compound	space group	method	formation energy [eV per atom]	experiment
Sr2Cu3O4Cl2	I4/mmm, #139	r2SCAN	-1.8	-
Ba2AuInO4	P4/mmm	r2SCAN	-2.1	-
TmAcW2N6	C2/c, #15	r2SCAN	-1.3	-
Rb2AgBr3	Pnma, #62	r2SCAN+rVV10	-1.5	-
Zn2AlCr3Se8	R-3m, #166	r2SCAN	-0.9	-
thorium oxide telluride (ThOTe)	P4/nmm, #129	r2SCAN	-2.9	-
SrZrTeO6	P-31c, #163	r2SCAN	-2.5	-
Sr2TaO3N	Cmcm	r2SCAN	-2.8	-
hexagonal Y2O2S	P-3m1	r2SCAN	-3.5	-
dinitrogen tetraoxide (N2O4)	P-1, #2	r2SCAN+rVV10	-0.2	-
MgHgO2	R-3m	r2SCAN	-1.7	-
lanthanum gallium oxide (LaGaO3)	Imma, #74	r2SCAN	-3.0	-
HgCdSe2	Cm, #8	r2SCAN+rVV10	-0.5	-
Hg3SeS2	Cc, #9	r2SCAN+rVV10	-0.2	-
BaMgSbF	P4/nmm, #129	r2SCAN+rVV10	-2.2	-
novgorodovaite (Ca2(C2O4)Cl2·2H2O)	-	r2SCAN	-1.8	-
CrMoSe4	P-6m2, #187	r2SCAN+rVV10	-0.6	-
LiCrGe2O6	C2/c, #15	r2SCAN+U	-2.1	-
MoTe2	P-6m2	r2SCAN+rVV10	-0.3	MoTe2 (P21/m): formation enthalpy -84 kJ/mol, or -0.2902 eV/atom (powder, 298.15 K, quoted from O'Hare and Hope)
potassium dititanate (K2Ti2O5)	C2/m, #12	r2SCAN	-2.9	-
CuZr2S4	Fd-3m	r2SCAN	-1.5	-
Eu2GeS4	P21, #4	r2SCAN	-1.6	-
L12 TiPt3	-	r2SCAN	-0.9	-
silver bismuth tungstate (AgBiW2O8)	C2/m, #12	r2SCAN	-1.9	-